First-principles data

When an As-on-S substitution in S6Sn2Zr in P-31m (1 in 18) is calculated with rVV10 (remark: doubtful), the substitution energy E_sub is 1.77 eV.

When Sn substituting for Se (site 4 of 4) in 6R-TaSe2 in R3m (25% Sn) is calculated with optB88-vdW, the density of states N(E) averaged over approximately E_F ± 0.4 eV is 0.484 states/eV per atom.

We ran r2SCAN on an Ag-on-Cu substitution (site 1 of 4) in Cu8Mg3Y in Cm (1 in 24) and found that its density of states N(E) averaged over approximately E_F ± 0.4 eV is 0.442 states/eV per atom.

When an Al-on-Zn substitution (site 3 of 3) in Ca2Ga3SiZn4 in P-4m2 (1 in 12) is calculated with r²SCAN+SOC, the density of states N(E) averaged over approximately E_F ± 0.4 eV is 0.283 states/eV per atom.

We ran DD-r²SCANH on an As-on-Se substitution (site 1 of 2) in BPSe4 in P222 (1 in 32) (remark: doubtful) and found that its calculated widest band gap in the vicinity of the Fermi level is 1.459 eV.

When Au2LaNi2Y2 in P-1 is calculated with HSE06, the calculated bandgap is 0.00 eV.

When a neutral Ni vacancy (site 1 of 2) in GaNi6Ta in P-6m2 (24-atom cell) is calculated with r2SCAN, the mean radial displacement of the defect's first coordination shell (positive outward) is -0.024 Å and the largest displacement magnitude among host-lattice atoms is 0.092 Å.

When a (1 1 0) slab of Fe8Ga in I4/mmm (11.9 Å film) is calculated with MACE-MPA-0 (machine-learned potential), the surface formation energy is 2.53 J m⁻².

We ran HSE06 on a (0 1 0) slab of FeMnS3 in P21/m (6.5 Å film) and found that its density of states N(E) averaged over approximately E_F ± 0.2 eV is 0.102 states/eV per atom, its spin polarization near the Fermi level is 100 % and its highest spin moment of any atom is 3.307 μB.

We ran PET-OMat-S (machine-learned potential) on a neutral Ag vacancy in Ag2SiSnTe4 in Fmm2 (32-atom cell, from the pure elements) and found that its energy of formation is 0.19 eV.

We ran r2SCAN on a neutral H interstitial in Fe3Al in Fm-3m (32-atom cell) and found that its density of states N(E) averaged over approximately E_F ± 0.4 eV is 0.724 states/eV per atom, its spin polarization near the Fermi level is -53.56 %, its total magnetization of the cell is 58.76 μB and its highest spin moment of any atom is 2.685 μB.

We ran PBEsol on a (1 0 0) slab of N2NbY in Pnma (14.0 Å film) and found that its density of states N(E) averaged over approximately E_F ± 0.2 eV is 0.364 states/eV per atom.

We ran r²SCAN+SOC on N3ScY2 in Immm and found that its volume is 13.6 Å³/atom.

When the (100) surface of In2GaAs3 in Cmc21 (8.2 Å film) is calculated with rev-vdW-DF2, the ionisation energy is 5.04 eV.

When tetragonal NbRu is calculated with MACE-MPA-0 (machine-learned potential), the volume is 16.0 Å³/atom. When it is measured, the volume is 15.21 Å³/atom (diffraction).

We ran HSE06 on a (10-10) slab of Al2Mo3Ti3 in R32 (10.2 Å film) and found that its WF is 3.93 eV.